crystal, symmetry, method, atomic volume [Å3/atom], expt.
trigonal CsO12Se2Ta3, "P-3m1, trigonal", AM05, 16.2, "volume 15.47 Å³/atom (293 K, diffraction)"
gamma′-Fe4N, -, "PET-OMat (a learned potential that was trained on PBE), at its own relaxed structure and not DFT's", 10.8, Fe4N (P-43m): volume 10.89 Å³/atom (diffraction)
monoclinic Ba2O15P5Rb, "Pc, monoclinic", PBE0, 15.4, "volume 14.94 Å³/atom (173 K, diffraction)"
L12 ScPt3, Pm-3m, "MACE-MPA-0 (a learned potential that was trained on PBE), at its own relaxed structure and not DFT's", 16.2, volume 15.45 Å³/atom (diffraction)
TmPO4, I41/amd, AM05, 11.5, volume 11.62 Å³/atom (diffraction)
Hf5Sn3, P63/mcm, vdW-DF-cx, 21.4, volume 22.19 Å³/atom (diffraction)
monoclinic B3Ca5FO9, "Cm, monoclinic", DFT (PBE), 12.9, volume 12.59 Å³/atom (diffraction)
hexagonal PtSn, -, r²SCAN+D4, 20.1, volume 19.91 Å³/atom (diffraction)
half-Heusler BiLaPd, -, DFT-LDA, 26.0, -
tetragonal Al2Os, "I4/mmm, tetragonal", vdW-DF-cx, 13.9, -
triclinic S11Ta2Tl4, "P-1, triclinic", r²SCAN0, 27.0, volume 25.74 Å³/atom (diffraction)
rhombohedral As3Sn4, "R-3m, rhombohedral", HSEsol, 24.7, volume 24.76 Å³/atom (diffraction)
orthorhombic GeLi2O3, "Cmc21, orthorhombic", BLYP, 11.2, volume 10.66 Å³/atom (diffraction)
hexagonal Ni5Pr, "P6/mmm, hexagonal", B3LYP, 14.8, volume 14.17 Å³/atom (diffraction)
chalcopyrite AgGaTe2, -, r²SCAN+D4, 30.3, volume 29.51 Å³/atom (diffraction)
hexagonal Cs2O12TeW3, "P63, hexagonal", rev-vdW-DF2, 16.2, "volume 16.03 Å³/atom (296 K, diffraction)"
cubic Al5Er3O12, "Ia-3d, cubic", BEEF-vdW, 11.0, "volume 10.75 Å³/atom (295 K, diffraction)"
tetragonal HLiO, "P4/nmm, tetragonal", LAK, 8.7, volume 9.08 Å³/atom (diffraction)
hexagonal B20Eu9MgO41S2, "P63/m, hexagonal", "PBEsol, at 300 K with vibrations, on the crystal relaxed again in that", 10.2, -
hexagonal PbSe2Ta, "P-6m2, hexagonal", MS2, 23.9, volume 23.96 Å³/atom (diffraction)
Ca(OH)2, P-3m1, DFT (PBEsol), 10.5, "volume 10.96 Å³/atom (298 K, diffraction)"
α-Co2Si, -, r²SCAN0, 11.2, volume 10.89 Å³/atom (diffraction)
L12 Ni3Si, -, RPBE, 11.0, -
CsB3O5, P212121, r²SCANh, 13.6, volume 13.35 Å³/atom (diffraction)
hexagonal Mn3Ge, P63/mmc, HSE06+D3, 15.4, -
orthorhombic LaScO3, Pnma, rVV10, 13.7, volume 13.31 Å³/atom (diffraction)
CsNO3, P31, revTPSS, 18.6, volume 18.00 Å³/atom (diffraction)
DyVO4, I41/amd, BLYP, 14.0, volume 13.34 Å³/atom (diffraction)
ZrSeS, P3m1, r²SCAN+rVV10, 24.2, -
ErSi2, P6/mmm, PBE0, 18.4, -
tetragonal GeO4Zr, "I41/a, tetragonal", HSE06 hybrid DFT, 10.4, volume 10.41 Å³/atom (diffraction)
WOCl4, I4, r²SCANh, 25.4, volume 23.94 Å³/atom (diffraction)